Calculated properties

Calculations on BiScS3 (space group Pnma) with r²SCAN yield a formation energy of -1.3 eV per atom.
Calculations on AgMnF6 (space group P-1) with r2SCAN+U yield a magnetic moment of 0.2 μB per atom.
With HSE06, we obtain for monoclinic CaAlTiN3 (space group Cc, no. 9) a volume of 13 Å³ per atom.
Calculations on monoclinic Na6Cu3Ti2GeO12 (space group Pc, no. 7) with derived from displacements and Berry phases for the dielectric response (r2SCAN+U) yield a lowest polar vibration of 101 cm⁻¹.
With perturbation theory (r2SCAN), we obtain for Bi2Se2S (space group Pnma) an electronic permittivity, as AMSET was given it of 14.2.
With GGA-PBEsol, we obtain for trigonal Hf4ZrAl3C7 (space group P3m1, no. 156) a phonon-limited resistivity at 300 K along the best direction, with spin-orbit coupling of 15.97 μΩ cm, a ratio of the highest to the lowest resistivity by direction, with spin-orbit coupling of 19.39, a phonon-limited resistivity at 77 K by Ziman's formula, with spin-orbit coupling of 2.07 μΩ cm, a rise of the phonon-limited resistivity with temperature at 300 K, with spin-orbit coupling of 0.479 % per K, a Drude lifetime of the electrons at 300 K, with spin-orbit coupling of 25.0 fs and a plasma energy in PBEsol, with spin-orbit coupling of 2.89 eV.
Calculations on rhombohedral La6Ni6P16S (space group R3m, no. 160) with r²SCAN yield a shear modulus of 63 GPa and a Young's modulus of 157 GPa.
Calculations on GdLuO3 (space group C2) with HSE06 yield a calculated least direct gap of 5.29 eV and a calculated band gap with spin-orbit coupling of 5.18 eV.
Calculations on herzenbergite (tin monosulfide) (carriers: electrons) with PBEsol, with the gap widened to HSE06's yield an electronic permittivity with the gap widened to HSE06's of 11.7 and a static permittivity with the gap widened to HSE06's of 24.3.
With r²SCAN, we obtain for trigonal Ta4Be2C5 (space group P-3m1, no. 164) a density of 12.13 g/cm³, an energy above competing phases of 25 meV/atom, a cohesive energy of 7.60 eV/atom and a states at Fermi level of 0.25 per eV per atom.
Calculations on orthorhombic Cs2GeI2Cl2 (space group Cmcm, no. 63) with r2SCAN+rVV10 yield a volume of 39 Å³ per atom.
Calculations on double perovskite Ca2CoTeO6 with r2SCAN+U yield a largest atomic moment of 2.62 μB, a magnetisation of 0.00 T and a lead of parallel spins over the best other order of -7 meV per magnetic atom. Measurements on it find an ordered moment of 2.37 μB (for Co, at 2.2 K, by neutron diffraction, on a powder).
Calculations on monoclinic TlCuHfTe3 (space group P2_1/m, no. 11) (temperature: 300) with r2SCAN+rVV10 yield a lattice thermal conductivity along c at 300 K by the Boltzmann equation in r2SCAN of 0.47 W/(m K).
With r²SCAN, we obtain for monoclinic Ti2MoC2 (space group C2/m, no. 12) a shear modulus of 99 GPa and a Young's modulus of 254 GPa.
With HSE06, we obtain for monoclinic MgSn2O5 (space group Cc, no. 9) a volume of 12 Å³ per atom.
With HSE06, we obtain for tetragonal zinc hydride (space group P4_2/mnm, no. 136) a calculated band gap of 2.2 eV.
With perturbation theory (r2SCAN), we obtain for Y2Sc2Te3Se2S2 (space group P-1) (temperature: 600, bands: hse06, carriers: holes, doping: 19) an electronic permittivity, as AMSET was given it of 20.8.
With r²SCAN, we obtain for tetragonal DyNiCuSi2 (space group P4/nmm, no. 129) a phonon-limited resistivity at 300 K of 11 μΩ cm.
Calculations on trigonal gallium telluride (space group P-3m1, no. 164) with HSE06 yield a calculated band gap of 1.0 eV. Measurements on GaTe (C2/m) find a band gap of 1.67 eV (optical absorption and photoluminescence).
With r²SCAN, we obtain for a (110)-oriented surface of tetragonal MgZr2N3 (space group I4/mmm, no. 139) a surface energy of 1.4 J/m².
Calculations on tetragonal MnRhZr2Te2 (space group P-4m2, no. 115) with r2SCAN+rVV10 yield a magnetic moment of 0.0 μB per atom.
Calculations on rhombohedral Bi6UO12 (space group R-3, no. 148) with r²SCAN yield a density of 8.96 g/cm³, an energy above competing phases of -13 meV/atom and a cohesive energy of 4.55 eV/atom.
With r2SCAN+U, we obtain for triclinic Ca2V5O14 (space group P1, no. 1) a bulk modulus of 59 GPa.
Calculations on monoclinic Zn2Ni3O8 (space group C2/m, no. 12) with r2SCAN+U yield a formation energy of -1.0 eV per atom.